{"compound": "FrCu3S2", "space_group": "P-3m1", "method": "DFT-PBEsol", "Debye temperature (elastic) [K]": 153.9}
{"compound": "Cu3Ba2S5", "space_group": "Cmmm", "method": "DFT (r2SCAN)", "Debye temperature (elastic) [K]": 209.9}
{"compound": "TiZrAg", "space_group": "I4mm", "method": "DFT-PBEsol", "Debye temperature (elastic) [K]": 313.3}
{"compound": "MgAgKS2", "space_group": "P2/c", "method": "DFT-PBEsol", "Debye temperature (elastic) [K]": 179.8}
{"compound": "SnScMg2", "space_group": "P4/mmm", "method": "DFT-PBEsol", "Debye temperature (elastic) [K]": 390.2}
{"compound": "ordered ScAs0.25Sb0.75", "space_group": "Cmmm", "method": "DFT-PBEsol", "Debye temperature (elastic) [K]": 318.2}
{"compound": "GaB3P2Sb2", "space_group": "Cmm2", "method": "PET-OMAD-S (machine-learned potential)", "Debye temperature (elastic) [K]": 458.8}
{"compound": "Sn2CaTe3", "space_group": "P-3m1", "method": "DFT-PBEsol", "Debye temperature (elastic) [K]": 222.7}
{"compound": "ThHfI8", "space_group": "I-4m2", "method": "DFT-PBEsol", "Debye temperature (elastic) [K]": 164.6}
{"compound": "InLuO2F2", "space_group": "Pc", "method": "SevenNet-0 (machine-learned potential)", "Debye temperature (elastic) [K]": 349.6}
{"compound": "Co3IrRu2Ta2", "space_group": "C2/m", "method": "hybrid DFT (HSE06)", "Debye temperature (elastic) [K]": 464.6}
{"compound": "Y4Sc2C3", "space_group": "C2/m", "method": "hybrid DFT (HSE06)", "Debye temperature (elastic) [K]": 364.7}
{"compound": "CuIrHf", "space_group": "Cmcm", "method": "hybrid DFT (HSE06)", "Debye temperature (elastic) [K]": 272.6}
{"compound": "TiPTe", "space_group": "Immm", "method": "hybrid DFT (HSE06)", "Debye temperature (elastic) [K]": 483.9}
{"compound": "Bi3AuIn2", "space_group": "Cm", "method": "DFT (r2SCAN)", "Debye temperature (elastic) [K]": 139.5}
{"compound": "PbCdBr6", "space_group": "R-3", "method": "hybrid DFT (HSE06)", "Debye temperature (elastic) [K]": 139.5}
{"compound": "Al9NbTa2", "space_group": "Fmmm", "method": "DFT-PBEsol", "Debye temperature (elastic) [K]": 554.6}
{"compound": "NiS", "space_group": "Fm-3m", "method": "PET-OMAD-S (machine-learned potential)", "Debye temperature (elastic) [K]": 389.7, "expt.": "NiS (P63/mmc): Debye temperature 373 K (calorimetric, low-temperature heat capacity)"}
{"compound": "La2ZnPtO6", "space_group": "R-3", "method": "DFT-PBEsol", "Debye temperature (elastic) [K]": 356.8}
{"compound": "InNi2Sb", "space_group": "P-6m2", "method": "DFT-PBEsol", "Debye temperature (elastic) [K]": 307.0}
{"compound": "GaIn3N2As2", "space_group": "Cm", "method": "PET-MAD-S 1.6+D3(BJ) (machine-learned potential)", "Debye temperature (elastic) [K]": 308.5}
{"compound": "In4AlAs3Sb2", "space_group": "Imm2", "method": "PET-OMat-S (machine-learned potential)", "Debye temperature (elastic) [K]": 227.5}
{"compound": "Ca3STe2", "space_group": "I4/mmm", "method": "DFT-PBEsol", "Debye temperature (elastic) [K]": 290.9}
{"compound": "Sc3Na2RbS6", "space_group": "Cm", "method": "DFT-PBEsol", "Debye temperature (elastic) [K]": 361.0}